compound & space group & case & method & remark & theoretical band gap [eV] & expt. \\
\hline
TlBr2 (thallium bromide) & Pnna, no. 52 & - & HSE06 & - & 3.0 & - \\
SrCaCoN2 (strontium calcium cobalt nitride) & C2/m, no. 12 & - & HSE06 & - & 1.8 & - \\
Ca3SnH2 (calcium tin hydride) & Cmcm, no. 63 & - & HSE06 & - & 0.6 & - \\
intermetallic Cu3Sn & P6_3/mmc, no. 194 & - & r2SCAN & - & 0.0 & Cu3Sn (phase not stated): band gap 0 eV (a metal, no gap) \\
Cu2HgGeSe3S & Cm & - & HSE06 & - & 0.7 & - \\
Ti3SnO8 (titanium tin oxide) & P2, no. 3 & - & DD-r²SCANH with spin-orbit coupling & - & 4.4 & - \\
Ag3S2SbSe2 & C2, no. 5 & - & HSE06 & - & 1.0 & - \\
O4Y2 & C2/m, no. 12 & - & HSE06 & - & 5.7 & - \\
YWN2 (yttrium tungsten nitride) & P-1, no. 2 & - & HSE06 & - & 0.5 & - \\
(NO2)SbF6 & Cmmm & - & HSE06 & - & 5.8 & - \\
wolframite-type GaTaO4 & P2/c & - & r²SCAN+U & - & 4.1 & band gap 4.61 eV (powder, diffuse reflectance) \\
In2SnS (indium tin sulfide) & I-42d, no. 122 & - & r2SCAN & - & 0.0 & - \\
KSbO3 & R-3 & - & HSE06+D3 & - & 4.9 & - \\
Ag2SnCl6 (silver tin chloride) & Pnnm, no. 58 & - & HSE06 & - & 2.9 & - \\
Cd4ZnSe5 (cadmium zinc selenide) & I-4, no. 82 & - & HSE06 & - & 1.7 & - \\
Pd2Se3 (palladium selenide) & Pbcn, no. 60 & - & r²SCAN+rVV10 & - & 0.0 & - \\
BGGSe (BaGa2GeSe6) & P1, no. 1 & - & HSE06 & - & 2.9 & BaGa2GeSe6 (trigonal, R3): band gap 2.22 eV \\
Ag2ZnIn2S5 & Cm & - & DD-RSH-CAM with spin-orbit coupling & - & 1.7 & - \\
ScCu4Sn & F-43m & - & r2SCAN & - & 0.0 & - \\
Pr4Pt3Te (praseodymium platinum telluride) & P6_3/mmc, no. 194 & - & r²SCAN+rVV10 & 4f levels left out & 0.0 & - \\
B6GaO18ScSr6 & R-3, no. 148 & - & DD-RSH-CAM with spin-orbit coupling & - & 8.7 & - \\
Ca4ZnO5 (calcium zinc oxide) & C2/m, no. 12 & - & HSE06 & - & 5.0 & - \\
Ba5Nb4O15 & P-3m1 & start: r²SCAN & GW (G0W0 from r²SCAN) & - & 4.5 & band gap 3.8 eV \\
Rb2BaO2 (rubidium barium oxide) & P2_1/c, no. 14 & - & HSE06 & - & 2.8 & - \\
CdZn3Se4 (cadmium zinc selenide) & P-43m, no. 215 & - & G0W0 with spin-orbit coupling & - & 2.2 & CdZn3Se4 (alloy, F-43m): band gap 2.46 eV (film, 15 K, photoluminescence) \\
calcium peroxide (CaO2) & I4/mmm, no. 139 & - & DD-RSH-CAM & - & 7.2 & - \\
CLa3S2 & C2/m, no. 12 & - & r2SCAN & - & 0.0 & - \\
BN & F-43m & - & HSE06 & - & 5.8 & band gap 6.2 eV (zincblende, 298 K) \\
intermetallic BaCaSn & Pnma, no. 62 & - & HSE06 & - & 0.6 & - \\
Mn3O4 & I41/amd & - & HSE06 & - & 2.8 & - \\
BiS6Sb3 & Pmn2_1, no. 31 & - & r²SCAN+rVV10 & - & 1.4 & - \\
intermetallic Cd11In & I4_1/amd, no. 141 & - & r2SCAN & - & 0.0 & - \\